In experiments on SiC (P63mc), the volume is 10.34 Å³/atom (diffraction).
Q: What does WC give for 2H-carborundum (initially wurtzite)?
A: The volume per atom is 10.5 A^3/atom.

Q: What does SevenNet-0 (machine-learned potential) give for Cu3PdN (Pm-3m)?
A: The volume per atom is 11.7 A^3/atom.

Task: estimate the PBE result for Zn2SnGeO6 (R3).
Answer: volume per atom 11.1 A^3/atom

Q: What does PBE+D3(BJ) give for HfPtS4 (P2/m) (under biaxial strain of -0.75% in the (100) plane)?
A: The volume per atom is 19.6 A^3/atom.

Task: estimate the PET-MAD-S 1.6 (machine-learned potential) result for IrInAs (F-43m).
Answer: volume per atom 19.6 A^3/atom

Q: What does PBEsol give for NbMnIrNi (Pmm2) ([100] axis strained uniaxially by -0.5%)?
A: The volume per atom is 13.4 A^3/atom.

When unstrained C (Fd-3m) is measured, the volume is 5.67 Å³/atom (293 K, diffraction).
Task: estimate the AIREBO (force field) result for cubic diamond (carbon) (under biaxial strain of +0.75% in the (111) plane).
Answer: volume per atom 5.7 A^3/atom

Task: estimate the r2SCAN result for Sr2ZrSnO6 (I4/m) (+0.75% biaxial strain in the (001) plane).
Answer: volume per atom 13.8 A^3/atom

Task: estimate the PET-OMat-S (machine-learned potential) result for Mo4RuCo (R-3m) (at p = 1.5 GPa).
Answer: volume per atom 16.3 A^3/atom

Task: estimate the PET-OMAD-S (machine-learned potential) result for HfNbO4 (P-4m2) ([001] axis strained uniaxially by +3.6%).
Answer: volume per atom 10.8 A^3/atom

In the lab, MgS (Fm-3m) shows a volume of 17.61 Å³/atom (diffraction).
Q: What does r2SCAN+D3(BJ) give for NiAs-type MgS (P63/mmc)?
A: The volume per atom is 17.3 A^3/atom.

Q: What does PBEsol give for ZrMoP (P-62m) (under biaxial strain of -1.6% in the (0001) plane)?
A: The volume per atom is 15.3 A^3/atom.